Calculated properties

Compound  Symmetry  System  Functional  Remark  Highest zone-center phonon [cm⁻¹]  lab value
Te2Se  P63mc  at 6 GPa  BEEF-vdW  without LO-TO splitting  208  -
rhombohedral SnS2 (tin disulfide)  R-3m  +0.8% isotropic strain within the (0001) plane  HSE06+D3(BJ)  without LO-TO splitting  371  unstrained SnS2 (P-3m1): highest zone-centre phonon 339 cm⁻¹ (single crystal, room-temperature far-infrared reflectivity)
tetragonal cadmium tin telluride Cd3SnTe4  I-42m  -  PET-OMat-S (machine-learned potential)  without LO-TO splitting  132  -
trigonal ordered AlSe0.5S0.5  P3m1  in the Ga2SeS lattice  BEEF-vdW  without LO-TO splitting  458  -
tetragonal lead zinc telluride Pb3Zn2Te5  I-4m2  -  PET-OMat-S (machine-learned potential)  without LO-TO splitting  158  -
monoclinic palladium silver gold oxide Pd3Ag2AuO6  P2/m  -  SevenNet-0 (machine-learned potential)  without LO-TO splitting  501  -
orthorhombic intermetallic Sc9Hf2Zr  Immm  uniaxial strain ε = -2.25% along [010]  SevenNet-0 (machine-learned potential)  without LO-TO splitting  159  -
monoclinic cesium silver cadmium oxide CsAgCdO2  C2/m  -  MACE-MPA-0 (machine-learned potential)  without LO-TO splitting  452  -
trigonal intermetallic Pt2AgGa2  P-3m1  in the Pt2ZnGa2 lattice  HISS  without LO-TO splitting  228  -
trigonal magnesium tin telluride Mg2SnTe3  P-3m1  -  PET-OMat-S (machine-learned potential)  without LO-TO splitting  244  -
Ti2Sn  I4/mmm  on the lattice of Hf2Sn  PBEsol  without LO-TO splitting  202  -
In2Ga3As2Sb3  R3m  -  PET-OMAD-S (machine-learned potential)  without LO-TO splitting  241  -